| crystal | symmetry | system | method | remark | result | measured |
|---|---|---|---|---|---|---|
| ScPd$_2$ZnGa$_2$ | P-3m1, no. 164 | - | HSE06 | - | electronic density of states near the Fermi level (within about 0.2 eV) 0.420 states/eV per atom | - |
| β-tungsten monoboride | - | - | HSE06 | without LO-TO splitting | highest optical phonon frequency at Γ 670 cm⁻¹ | - |
| Au$_4$H$_4$SeS$_3$ | Cm, no. 8 | under biaxial strain of -1.6% in the (100) plane | HSE06+D3(BJ) | - | calculated smallest valence-to-conduction band gap at the same k-point 2.200 eV | - |
| hcp cadmium | - | - | PBEsol | - | average volume per atom 21 Å3/atom | volume 21.59 Å³/atom (diffraction) |
| Co$_2$TaSi$_3$ | P-4m2, no. 115 | - | PET-OMat-S (machine-learned potential) | - | compression modulus 179 GPa | - |
| Ga$_3$BSb$_4$ | P-4m2, no. 115 | - | HSE06 | - | theoretical density 5.672 g/cc; nearest-neighbor distance averaged over all atoms 2.538 Å; a-axis lattice constant 4.157 Å; cell parameter along the c axis 11.98 Å; average Sb-site bond length (4 nearest neighbors) 2.565 Å | - |
| Mg$_2$SrS$_3$ | P-3m1, no. 164 | - | r2SCAN | without LO-TO splitting | highest optical phonon frequency at Γ 361 cm⁻¹ | - |
| AlIn$_3$P$_2$AsSb | P1, no. 1 | - | r2SCAN | - | average volume per atom 27 Å3/atom | - |
| Ga$_4$PAs$_3$ | P-43m, no. 215 | - | PBEsol | without LO-TO splitting | highest optical phonon frequency at Γ 337 cm⁻¹ | - |
| Hf$_2$NbN$_2$ | R-3m, no. 166 | - | HSE06 | - | E$_{form}$ -1.2 eV/atom | - |
| ScAlNAs | R3m | - | PET-OMat-S (machine-learned potential) | - | lowest optical-branch frequency at the BZ center (negative for an imaginary mode) 18.17 cm⁻¹ | - |
| Fr$_3$Cs$_3$H$_2$F$_4$ | C2/m, no. 12 | - | r2SCAN | - | average volume per atom 30 Å3/atom | - |